Calculated properties

| crystal | space group | theory | mean atomic volume [Å3/atom] | experiment |
|---|---|---|---|---|
| monoclinic lithium metaborate | - | r2SCAN+rVV10 | 8.9 | volume = 9.26 Å³/atom (diffraction) |
| La4PbBi | I4mm | r²SCAN | 34.9 | - |
| PdICl | R-3 | r2SCAN+rVV10 | 28.0 | - |
| Ni9O10 | No. 10 | r2SCAN+U | 9.5 | - |
| Zr5CuSb3 | No. 193 | r2SCAN+rVV10 | 20.6 | - |
| ZnPdF6 | No. 148 | r²SCAN | 12.1 | volume = 12.10 Å³/atom (diffraction) |
| La3Bi5O8Te4 | P4mm | r2SCAN+D4 | 20.8 | - |
| Li3Ni2Ga3 | I-42d | PBE | 12.9 | - |
| manganese(II) chloride (MnCl2) | No. 10 | r2SCAN+U | 22.9 | - |
| TaRh2Zn | No. 139 | r²SCAN | 14.5 | - |
| LiTiAl2 | P4/mmm | r²SCAN | 15.4 | - |
| CsP2N3F2 | P31m | r²SCAN | 15.9 | - |
| YCuAs2 | No. 11 | r²SCAN | 18.8 | YCuAs2 (P4/nmm): volume = 18.67 Å³/atom (293 K, diffraction) |
| Mn2OsBe3 | No. 194 | r²SCAN | 11.2 | - |
| magnesium pyrosulfate (MgS2O7) | No. 15 | PBE | 13.5 | - |
| Ta3MoS2 | No. 99 | r2SCAN+rVV10 | 16.7 | - |